Simulation summary

| Formula | Space group | System | Functional | Remark | Result | measured |
|---|---|---|---|---|---|---|
| fcc Co | - | - | r2SCAN meta-GGA | - | lattice parameter a 3.515 Å; volumetric mass density 9.010 g cm⁻³; mean nearest-neighbour distance 2.486 Å | a = 3.545 Å (fcc, bulk), density 8.8 g/cm³ (fcc, 298 K) |
| hexagonal HfTa2NbN4 | P-6m2 | +3.6% (0001) biaxial strain | DFT (PBEsol) | - | lattice parameter a 3.089 Å; c-axis length 10.83 Å; volumetric mass density 12.79 g cm⁻³; mean nearest-neighbour distance 2.228 Å; minimum distance from N to its nearest neighbors 2.210 Å; d_max from N to its first coordination shell 2.266 Å | - |
| stishovite (SiO2) | P42/mnm | - | BKS (force field) | - | mean atomic volume 8 Å3/atom | volume 7.76 Å³/atom (diffraction) |
| FeBi2Se4 | - | nanosheet | DFT-LDA | - | electron work function 5.1 eV | - |
| rhombohedral Zr5SiN8 | R-3m | - | DFT (PBE) | - | formation energy from the elements -1.3 eV/atom | - |
| trigonal CaZrO3 | P3m1 | -2% (0001) biaxial strain | GLLB-SC | - | computed bandgap energy 6.5 eV | - |
| rhombohedral Pb4MgSe3Te2 | R3m | - | GFN1-xTB (tight binding) | - | isotropic shear modulus μ (Hill approximation) 28.01 GPa; E_Hill 74.35 GPa; Poisson's ratio (Hill) 0.327; longitudinal sound velocity vl (polycrystalline) 3.593 km/s; transverse wave speed cT in a polycrystalline solid 1.821 km/s; Debye temperature from elastic constants 204.0 K | - |
| defect chalcopyrite CdGa2Te4 | - | - | DFT (PBEsol) | - | mean atomic volume 31 Å3/atom | volume 31.32 Å³/atom (diffraction) |
| rhombohedral NiCoSi4 | R-3m | at p = 1.5 GPa | CHGNet 0.3.0 (machine-learned potential) | - | mean atomic volume 13 Å3/atom | - |
| monoclinic ordered Ga0.25In0.75N | Pm | -1% (001) biaxial strain | DFT (PBE) | - | strain-induced change in total energy 2.292 meV per atom; mean biaxial stress (tension positive) -2.355 GPa | - |
| YScAlN3 | C2/m | at 1.5 GPa | DFT (PBE) | - | lattice parameter a 10.66 Å; unit-cell parameter b 3.255 Å; c-axis length 8.876 Å; volumetric mass density 4.798 g cm⁻³; mean nearest-neighbour distance 2.103 Å; minimum distance from Y to its nearest neighbors 2.310 Å | - |
| orthorhombic WO3 | Ama2 | at the lattice parameters of CrO3 | r2SCANh | - | computed direct band gap 4.040 eV | unstrained WO3 (P21/c): smallest direct gap 3.5 eV (direct optical gap, photoelectrochemical) |
| cubic antiperovskite Ca3SnO | - | +0.75% (001) biaxial strain | DFT (PBEsol) | - | strain-induced change in total energy 0.929 meV per atom; mean biaxial stress (tension positive) 0.932 GPa | - |
| monoclinic BeCd2HgTe4 | Pm | -1.5% (010) biaxial strain | PBE0@PBE | - | computed bandgap energy 2.0 eV | - |
| hexagonal BSb | P-6m2 | - | rev-vdW-DF2 | without LO-TO splitting | maximum zone-center phonon frequency (no LO-TO splitting) 715 cm-1 | - |
| cubic LiAlPtSn | F-43m | - | WC | - | mean density of states in a window of roughly ±0.2 eV centred on EF 0.241 states/eV per atom; mean magnitude of the group velocity on the Fermi surface 7.329 10⁵ m/s | - |
| CaInNH2 | P-6m2 | - | rev-vdW-DF2 | - | formation energy from the elements 0.1 eV/atom | - |
| monoclinic CoCuAl | Pm | at p = 2.5 GPa | EAM (force field) | - | mean atomic volume 13 Å3/atom | - |
| 4H-ZnS | - | relaxed from P63mc | DFT (PBEsol) | - | energy per atom referenced to the R3m structure 0.28 meV per atom | - |
| rhombohedral SrSc2TiO6 | R32 | - | LAK | - | formation energy from the elements -3.4 eV/atom | - |
| rock-salt LiH | - | [111] axis strained uniaxially by +2% | DFT-LDA | - | ε∞ (isotropic average) 4.962 | unstrained LiH (Fm-3m): electronic permittivity 3.6 (table mostly at 300 K) |
| tetragonal ordered MgS0.5Se0.5 | P4/mmm | [110] axis strained uniaxially by +0.75% | GW (G₀W₀@PBE) | - | computed direct band gap 3.543 eV | - |
| orthorhombic PbSi2Ge3 | C222_1 | - | MACE-MPA-0 (machine-learned potential) | - | mean atomic volume 25 Å3/atom | - |
| Tl2Se | - | nanosheet | DFT-LDA | - | ionization energy 4.5 eV | - |
| cubic LaAlO3 | Pm-3m | +1% biaxial strain in the (001) plane | LAK | doubtful | hole effective mass (harmonic mean over directions) 0.943 m_0 | - |
| zinc-blende HgSe | - | +1.2% (001) biaxial strain | DFT (PBEsol) | without LO-TO splitting | maximum zone-center phonon frequency (no LO-TO splitting) 125 cm-1 | unstrained HgSe (F-43m): highest zone-centre phonon 133 cm⁻¹ (90 K, Raman scattering) |
| Sc5InAlN7 | Cm | - | PET-OMat-S (machine-learned potential) | - | bulk modulus B0 190 GPa | - |
| vacancy-ordered double perovskite K2PtBr6 | - | shear strain of +3.6% between the [110] and [001] directions | DFT (PBE) | doubtful | hole effective mass (harmonic mean over directions) 1.225 m_0 | - |
| AgCd3VO6 | R-3c | - | PBE+U | - | largest atomic spin magnetic moment 0.000 μB | - |
| MoSSe | P3m1 | - | GFN1-xTB (tight binding) | doubtful: it relaxed to a cell whose proportions differ from the given one's by over 8% | conduction-band effective mass 0.80 m_0 | - |
| GaScO3 | R32 | - | SevenNet-0 (machine-learned potential) | - | bulk modulus B0 190 GPa | - |
| ordered HfS0.5Se1.5 | - | nanosheet | DFT (PBE) | - | lattice parameter a 3.746 Å; unit-cell parameter b 12.95 Å; mean nearest-neighbour distance 2.630 Å; thickness between the outermost atoms 3.261 Å; minimum distance from S to its nearest neighbors 2.553 Å; d_max from S to its first coordination shell 2.556 Å | - |